Simulation summary

compound, symmetry, system, experimental value, theory, remark, result
AgScSeS, R3m, -, -, DFT-HSE06, -, effective mass of electrons 1.03 m_e
TiSi2, Cmmm, -, "TiSi2 (Fddd): formation enthalpy -170 kJ/mol, or -0.59 eV per atom (give or take 0.029, by high-temperature calorimetry)", RPA@r2SCAN, doubtful: it includes the strain energy of another functional's geometry, formation energy -0.34 eV atom⁻¹
P4SO6, P21/c, at p = 2 GPa, -, HSE06+D3(BJ), -, lowest zone-centre optic mode frequency (negative when imaginary) 55.88 cm^-1
La2Hg6SiGe, Amm2, in the unit cell of La2Zn6SiGe, -, HISS, -, average DOS within approximately ±0.2 eV of the Fermi level 0.160 states/eV per atom
KScSiSe2S2, P21, -, -, DFT-HSE06, -, effective mass of electrons 1.42 m_e
CsYbF3, Pm-3m, -, -, DFT-HSE06, -, photon energy at which the absorption coefficient reaches 10 μm⁻¹ 10.31 eV; reflectance R at λ = 589 nm 4.317 %; index of refraction at 589 nm 1.524; k at 589 nm 0.000; index of refraction at 193 nm 1.610; k at 193 nm 0.000
CaCoSb2, P4/nmm, at p = 2 GPa, -, DFT (LDA), -, atomic volume 20.8 Å^3/atom
1T-HfSe2, P-3m1, -1.5% uniaxial deformation along [0001], -, HSE06+D3, -, average Poisson strain 0.057 %
Pt2Al, Pmma, "(001)-plane biaxial strain: +3%, cell clamped out of plane", -, MEAM (force field), -, strain energy 41.62 meV atom⁻¹; ⟨σ_∥⟩ (tension positive) 14.10 GPa
TiSi3C4, Amm2, -, -, MACE-MPA-0 (machine-learned potential), -, formation energy -0.12 eV atom⁻¹
Au4In3Sb, I4/mmm, -, -, DFT-r2SCAN, -, atomic volume 23.0 Å^3/atom
Sr3Al3Si2SbO14, P321, -, -, DFT-HSE06, doubtful: it includes the strain energy of another functional's geometry, formation energy -2.99 eV atom⁻¹
AlO, P41212, in the unit cell of GaO, -, DFT-HSE06, -, computed lowest direct band-gap energy E_dir 4.182 eV
MoNi5, P-62m, -, -, DFT-r2SCAN, -, formation energy 0.00 eV atom⁻¹
Fe3Zn, R-3m, ↑↓↑↓ spin stacking of (11-20) planes, -, DFT-r2SCAN, -, average DOS within approximately ±0.4 eV of the Fermi level 0.872 states/eV per atom; largest local magnetic moment (spin contribution) 2.657 μB; energy relative to the ferromagnetically initialized state 226.7 meV per Fe atom
TaWS2Se2, R3m, -, -, rev-vdW-DF2, -, atomic volume 19.7 Å^3/atom
Zr5GaGe2, I4/mcm, -, -, DFT-PBEsol, -, formation energy -0.75 eV atom⁻¹
InB3N4, R3m, -, -, r2SCAN+rVV10, -, computed E_g 0.25 eV
Sn2Si4C5Ge, Pmm2, at p = 15 GPa, -, DFT-PBEsol, -, computed E_g 0.00 eV
hexagonal SrNiO3, P63/mmc, at 6 GPa, -, DFT-HSE06, -, computed E_g 3.03 eV
LuNiGa5, P4/mmm, -, -, MS-B86bl, -, computed E_g 0.00 eV
SiCoGe, Pnma, -, -, N12, -, average DOS within approximately ±0.4 eV of the Fermi level 0.569 states/eV per atom
In5AlP2As4, P4mm, -1% uniaxial deformation along [110], -, DFT-r2SCAN, -, computed E_g 0.00 eV
Sc6Fe3Zn3BC2, C2/m, -, -, DFT-PBEsol, -, average DOS within approximately ±0.4 eV of the Fermi level 0.494 states/eV per atom
TaFe, Pm-3m, ↑↑↓↓ spin order, -, PBEsol+SOC, -, net spin moment 0.00 Bohr magnetons per atom
cubic perovskite SrFeO3, Pm-3m, ferromagnetic alignment, -, DFT-PBEsol, -, atomic volume 10.9 Å^3/atom
C2H3N, P21/c, at 1.5 GPa, -, B3LYP+SOC, -, computed lowest direct band-gap energy E_dir 8.369 eV
ordered Hf0.5Zr0.5O2, Pc, -, -, DFT-PBEsol, -, effective mass of electrons 1.89 m_e
Ta5Cu, P4/mmm, -, -, r2SCAN+rVV10, -, atomic volume 16.8 Å^3/atom
Pd2NiSn, P4/mmm, -, -, DFT (LDA), without LO-TO splitting, highest-frequency Γ mode without LO–TO splitting 233 cm^-1
BiTeSe3, P21/m, at 0.5 GPa, -, DFT-r2SCAN, -, lattice parameter a 6.955 angstrom; b lattice parameter 4.345 angstrom; lattice constant c 10.59 angstrom; D_calc 6.027 g/cm^3; mean nearest-neighbor separation 2.728 angstrom; minimum first-shell coordination distance d_min of Se 2.464 angstrom
WNb2MoAs4, Pmm2, -, -, DFT-r2SCAN, -, atomic volume 16.9 Å^3/atom